{"formula": "ordered ZrSe0.5Te1.5", "sg": "Pm", "xc": "SCAN", "remark": "doubtful: it includes the strain energy of another functional's geometry", "formation enthalpy [eV/atom]": -1.11}
{"formula": "TaSi4C5", "sg": "P3m1", "xc": "DFT (r2SCAN)", "remark": "doubtful: it includes the strain energy of another functional's geometry", "formation enthalpy [eV/atom]": -0.17}
{"formula": "Ti5ZrN6", "sg": "C2/m", "xc": "SevenNet-0 (machine-learned potential)", "formation enthalpy [eV/atom]": -1.75}
{"formula": "Mo2Se3Te", "sg": "P-3m1", "case": "P-3m1 order with 24% unlike pairs", "xc": "PET-OMat-S+D3(BJ) (machine-learned potential)", "formation enthalpy [eV/atom]": -0.56}
{"formula": "gamma'-molybdenum monocarbide", "sg": "P6_3/mmc", "xc": "MACE-MPA-0 (machine-learned potential)", "formation enthalpy [eV/atom]": -0.06, "experiment": "MoC (phase not stated): formation enthalpy = -2 kcal/mol (298 K)"}
{"formula": "yttrium orthoniobate", "sg": "P2/c", "xc": "DFT (PBEsol)", "formation enthalpy [eV/atom]": -3.25}
{"formula": "PtSnS4", "sg": "P-3m1", "xc": "rVV10", "formation enthalpy [eV/atom]": -0.47}
{"formula": "ordered SnS1.5Se0.5", "sg": "Cm", "case": "Cm ordered phase, 38% dissimilar pairs", "xc": "DFT (LDA)", "formation enthalpy [eV/atom]": -0.48}
{"formula": "PbZrSrBaO6", "sg": "F-43m", "xc": "MACE-MPA-0 (machine-learned potential)", "formation enthalpy [eV/atom]": -2.59}
{"formula": "FeNi", "sg": "R-3m", "xc": "DFT (LDA)", "formation enthalpy [eV/atom]": 0.02}
{"formula": "GaMn9Mg2O16", "sg": "R3m", "xc": "PBE+U", "formation enthalpy [eV/atom]": -2.15}
{"formula": "LiNaO", "sg": "P6_3/mmc", "xc": "MACE-MPA-0 (machine-learned potential)", "formation enthalpy [eV/atom]": -1.54}
{"formula": "BiSbTe3", "sg": "Cm", "xc": "DFT (r2SCAN)", "remark": "doubtful: it includes the strain energy of another functional's geometry", "formation enthalpy [eV/atom]": -0.11}
{"formula": "Ga2NSb", "sg": "R3m", "xc": "DFT (PBEsol)", "formation enthalpy [eV/atom]": 0.14}
{"formula": "PbK4CS", "sg": "R3m", "xc": "DFT (r2SCAN)", "remark": "doubtful: it includes the strain energy of another functional's geometry", "formation enthalpy [eV/atom]": -0.07}
{"formula": "Zr3HfCN3", "sg": "R3m", "xc": "DFT (PBE)", "formation enthalpy [eV/atom]": -1.58}
{"formula": "Ti2ZrSnO8", "sg": "Pmm2", "xc": "DFT (LDA)", "remark": "doubtful: it includes the strain energy of another functional's geometry", "formation enthalpy [eV/atom]": -3.06}
{"formula": "Sn9C", "sg": "Cm", "xc": "DFT (PBE)", "formation enthalpy [eV/atom]": 0.30}
{"formula": "Ti6IrCu", "sg": "Pm-3", "xc": "MACE-MPA-0 (machine-learned potential)", "formation enthalpy [eV/atom]": -0.31}
{"formula": "Al2B2N3P", "sg": "R3m", "xc": "PBE+D3(BJ)", "formation enthalpy [eV/atom]": -0.62}
{"formula": "T1-phase sodium metaniobate", "xc": "MACE-MPA-0 (machine-learned potential)", "formation enthalpy [eV/atom]": -2.57, "experiment": "NaNbO3 (orthorhombic perovskite, Pbcm): formation enthalpy = -1299 kJ/mol (powder, 298 K, oxide melt solution calorimetry with thermochemical cycle)"}
{"formula": "Mg4GeSiO8", "sg": "P3m1", "xc": "DFT (r2SCAN)", "formation enthalpy [eV/atom]": -2.80}
{"formula": "Sn2Ge5Si5", "sg": "P3m1", "xc": "MACE-MPA-0 (machine-learned potential)", "formation enthalpy [eV/atom]": 0.08}
{"formula": "ordered HgS0.5Te0.5", "sg": "P3m1", "xc": "DFT (PBEsol)", "formation enthalpy [eV/atom]": -0.11}